Computed values

Task: estimate the HSE06+D3 result for trigonal Sr<sub>2</sub>SeI<sub>2</sub> (P-3m1) (keeping the Sr<sub>2</sub>TeI<sub>2</sub> lattice).
Answer: theoretical smallest direct gap 4.124 eV

Q: What does GLLB-SC give for hexagonal BBr<sub>3</sub> (P6<sub>3</sub>/m) (at p = 2 GPa)?
A: The theoretical smallest direct gap is 6.112 eV.

Task: estimate the HSE06 result for cubic Cs<sub>2</sub>LiSb (F-43m).
Answer: theoretical smallest direct gap 1.540 eV and hole mass (harmonic mean over directions) 0.776 m_e

Q: What does evGW@r2SCAN give for monoclinic Bi<sub>3</sub>SbO<sub>2</sub>S<sub>4</sub> (Cm)?
A: The theoretical smallest direct gap is 2.269 eV.

Q: What does PBEsol give for trigonal SrSc<sub>2</sub>TiO<sub>6</sub> (P-3m1)?
A: The theoretical smallest direct gap is 1.955 eV.

Q: What does LDA give for trigonal SrMg<sub>5</sub>As<sub>4</sub> (P-3m1) (keeping the SrMg<sub>5</sub>P<sub>4</sub> lattice)?
A: The theoretical smallest direct gap is 1.558 eV.

Q: What does RS-DDH give for NaCl-type BaTe (+0.75% (001) biaxial strain)?
A: The theoretical smallest direct gap is 2.986 eV.

Q: What does HSE06 give for orthorhombic Cs<sub>3</sub>Au<sub>2</sub>I (Immm)?
A: The theoretical smallest direct gap is 3.340 eV.

When Ca2SnO4 (Pbam) is measured, the band gap is 5.05 eV.
Task: estimate the r2SCAN result for orthorhombic Ca<sub>2</sub>SnO<sub>4</sub> (Pbam).
Answer: theoretical smallest direct gap 3.529 eV

Task: estimate the r2SCANh+SOC result for orthorhombic ScCuSnS<sub>3</sub> (Ama2).
Answer: theoretical smallest direct gap 1.972 eV

As measured, unstrained LuVO4 (I41/amd) has a band gap of 3.87 eV (luminescence excitation spectra).
Q: What does PBEsol give for zircon-type LuVO<sub>4</sub> (+0.8% (001) biaxial strain)?
A: The theoretical smallest direct gap is 2.925 eV.

Q: What does vdW-DF-cx give for trigonal Mg<sub>2</sub>HgZn<sub>5</sub>Se<sub>8</sub> (P3m1) (ε_[11-20] = +3%, uniaxial)?
A: The theoretical smallest direct gap is 0.622 eV.